Calculated properties

Within r2SCAN meta-GGA, Mg2SiO4 (space group I-42d) is found to have a volume of 11.1 A^3/atom. Measurements on Mg2SiO4 (Pnma) find a volume of 10.36 Å³/atom (295 K, diffraction).
Sn$_{7}$Si (space group R3m, #160) was studied in HSE06 hybrid DFT, where its density of states N(E) averaged over approximately E$_{F}$ ± 0.2 eV equals 0.031 states/eV per atom.
MgPb$_{4}$Se$_{5}$ (space group Immm, #71) was studied in DFT (PBEsol), where its effective mass of electrons equals 0.17 m_0.
Within DFT (PBEsol), CdZn$_{2}$S$_{3}$ (space group Cc, #9) (at 4 GPa) is found to have a theoretical lowest direct bandgap of 1.780 eV.
Within SevenNet-l3i5 (machine-learned potential), BiAlPAs (space group R3m, #160) is found to have a volume of 28.6 A^3/atom.
Within DFT-LDA, CsRbHfCl$_{2}$I$_{4}$ (space group Cm, #8) is found to have a volume of 34.3 A^3/atom.
lithium aluminum chloride (LiAlCl$_{4}$) (space group I$\bar{4}$, #82) was studied in r2SCAN meta-GGA (remark: doubtful: it relaxed to a cell whose proportions differ from the given one's by over 8%), where its theoretical lowest direct bandgap equals 6.740 eV.
Within DFT (PBEsol), Y$_{5}$Ag (space group P4/mmm, #123) is found to have an elastic stiffness c33 of 65.75 GPa, an elastic stiffness c44 of 36.43 GPa, a Drude ħω_p (rms average over x, y and z) of 3.340 eV, an ω$_{p}$ (basal plane) of 3.798 eV, a mean ρ$_{0}$ × λ over crystal directions of 14.66 10⁻¹⁶ Ω m² and an ab-plane ρ × λ of 11.43 10⁻¹⁶ Ω m².